First-principles data

* AuV12Si3 in #47, vanadium-site Ta (site 4 of 5), on 1 of 24 sublattice sites: r2SCAN substitution energy 0.36 eV
* RhRuHf2 in #123: MACE-MPA-0 (machine-learned potential) atomic volume 17.3 Å³ per atom
* Pt2Ru in #139, (001) surface, 17.5 Å slab: WC electronic density of states near the Fermi level (within about 0.2 eV) 1.349 states/eV per atom
* AlMoWTi in #216, (110) surface, 4.4 Å slab: PBEsol work function Φ 4.58 eV
* Mg9Si5 in #176, Si-site Ru (site 1 of 3), on 1 of 10 sublattice sites: PBEsol+SOC electronic density of states near the Fermi level (within about 0.4 eV) 0.333 states/eV per atom
* Ti2TaSr3O9 in #164, neutral vacancy on the O sublattice (next to 2 Ti), 30-atom supercell: r2SCAN average outward displacement of the defect's nearest neighbors 0.013 Å, maximum atomic displacement in the host lattice 0.131 Å
* Zr3Hf4C7 in #166, neutral Zr on the Hf site (site 1 of 2), 42-atom supercell: PBEsol electronic density of states near the Fermi level (within about 0.4 eV) 0.155 states/eV per atom
* La2CoMnO6 (lanthanum cobalt manganite) in #14: HSE06 magnetization M 0.60 μB per atom [experiment: saturation moment per atom 0.568 μB (powder, 5 K, vibrating-sample magnetometry at 5 T)]